DFT results

When LiNbO3 (P21/c) (+3% uniaxial strain along [010]) is calculated with PET-OMat-S (machine-learned potential), the average volume per atom is 13 Å3/atom. In the lab, unstrained LiNbO3 (R3c) shows a volume of 10.61 Å³/atom (293 K, diffraction).

When GeSiO4 (C2221) (biaxially strained by -0.5% in the (010) plane) is calculated with GGA-PBEsol, the cell parameter a is 7.030 Å, the b-axis length is 7.080 Å, the c lattice constant is 6.972 Å, the crystallographic density D_x is 3.153 g/cm3, the ⟨d_NN⟩ is 1.648 Å and the shortest Si nearest-neighbour distance is 1.628 Å.

When scheelite-type NaLaW2O8 (I-4) is calculated with GGA-PBE, the computed electronic band gap is 4.1 eV. Measurements on NaLaW2O8 (I41/a) find an optical gap of 4.07 eV (powder, UV absorption spectroscopy).

When SrPbRu2O6 (I-42m) (biaxially strained by +2.4% in the (100) plane) is calculated with vdW-DF-cx, the computed electronic band gap is 0.0 eV.